Simulation summary

stannite Cu2ZnGeTe4 was studied in PBEsol+D3(BJ), where its theoretical bandgap energy equals 0.00 eV.

Within HSE06, InAl5P6 (C222) is found to have a theoretical bandgap energy of 2.30 eV.

ordered Mg0.25Zn0.75O (Cmmm, no. 65) (uniaxial [100] strain of -2.4%) was studied in PBE0, where its theoretical bandgap energy equals 3.87 eV. In the lab, Mg0.25Zn0.75O (alloy, P63mc) shows a band gap of 3.83 eV (film, optical absorption).

PtNiAgAl3 (P4mm, no. 99) was studied in SCAN, where its theoretical bandgap energy equals 0.00 eV.

NaCl-type InSe was studied in HSE06+D3(BJ), where its theoretical bandgap energy equals 0.00 eV. When InSe (phase not stated) is measured, the band gap is 1.23 eV (single crystal, 298 K, indirect).

ScCuOS (R-3m, no. 166) was studied in evGW0@r²SCAN, where its theoretical bandgap energy equals 2.56 eV.

SrMg3Ag2 (P6/mmm, no. 191) was studied in HSE12, where its theoretical bandgap energy equals 0.00 eV.

Ni5In (P-62m) was studied in PBEsol, where its theoretical bandgap energy equals 0.00 eV.

Within r²SCAN, YInSc2Al2N6 (Cm, no. 8) ([001], [010] shear strain component = +4.5%) is found to have a theoretical bandgap energy of 1.42 eV.

CaRh4P3 (P4/mmm, no. 123) was studied in r²SCAN, where its theoretical bandgap energy equals 0.00 eV.

Within HSE06, W3RuCN (C2, no. 5) is found to have a theoretical bandgap energy of 0.00 eV.

Within HSE06, LiRuF6 (P312, no. 149) (biaxial ε_∥ = -1.2%, (0001) plane) is found to have a theoretical bandgap energy of 3.52 eV.

Within GW (G0W0@PBE), TiTaMnIr (F-43m, no. 216) is found to have a theoretical bandgap energy of 0.00 eV.

CdS (Cmc2_1, no. 36) was studied in HSE06, where its theoretical bandgap energy equals 2.27 eV. Experimentally, CdS (phase not stated) has a band gap of 2.4 eV (bulk crystal).

Within vdW-DF-C09, NbTiPd2Cu2Al2 (P-4m2) is found to have a theoretical bandgap energy of 0.00 eV.

Within HSE06, Mg2Si (Fm-3m) is found to have a theoretical bandgap energy of 0.57 eV. Experiment gives it a band gap of 0.77 eV (antifluorite, 0 K, indirect).

Within HSEsol, CaLaAgGa (F-43m, no. 216) (using the CaLaCuGa cell parameters) is found to have a theoretical bandgap energy of 0.00 eV.

Within OFR2, PdCo8 (I4/mmm, no. 139) is found to have a theoretical bandgap energy of 0.00 eV.

Within HSE06, SnHgS2 (P-3m1, no. 164) (remark: doubtful: it relaxed to a cell whose proportions differ from the given one's by over 8%) is found to have a theoretical bandgap energy of 0.51 eV.

Within PBEsol+DMFT, ordered Zr0.5Ti0.5Te2 (P2/m, no. 10) (uniaxial [001] strain of -2%) is found to have a theoretical bandgap energy of 0.00 eV.

ordered Mg0.25Cd0.75Se (R3m, no. 160) was studied in LDA, where its theoretical bandgap energy equals 0.76 eV.

KBeAs (P-6m2) was studied in WC, where its theoretical bandgap energy equals 0.85 eV.

CaCo2As2 (P-3m1, no. 164) was studied in LDA, where its theoretical bandgap energy equals 0.00 eV.

Within LAK, Hf3VC4 (Pmmm, no. 47) is found to have a theoretical bandgap energy of 0.00 eV.